## Ta (space group Im-3m), no spin
r2SCAN+rVV10 results
cell volume per atom: 17.9 Å³/atom
experimental value: Ta (Im-3m): volume = 18.06 Å³/atom (diffraction)